DFT results

crystal; space group; case; theory; remark; result; observed
Nd2Te3; Pnma, #62; geometry optimized at the r²SCAN+rVV10 level; HSE; 4f levels left out; computed band gap Eg 0.37 eV; Nd2Te3 (phase not stated): band gap = 0.8 eV
A-type Pr2O3; P-3m1; -; BLYP; -; volume per atom 16.9 Å^3/atom; Pr2O3 (P321): volume = 15.40 Å³/atom (diffraction)
GaAs; -; -; BEEF-vdW; -; "rigidity modulus μ of the isotropic aggregate 39.2 GPa; Young's modulus (isotropic average) 95.4 GPa; Poisson coefficient ν in the isotropic approximation 0.216; single-crystal elastic constant C11 93.1 GPa; single-crystal elastic constant C12 37.5 GPa; single-crystal elastic constant C13 37.5 GPa"; shear modulus = 46.6 GPa, Young's modulus = 117 GPa, Poisson's ratio = 0.29 (sphalerite), C11 = 118.1 GPa (zincblende, single crystal, pure), C12 = 53.4 GPa (300 K)
RbYTe2O6; Pnma, #62; -; optB86b-vdW; -; computed lowest direct bandgap 2.90 eV; -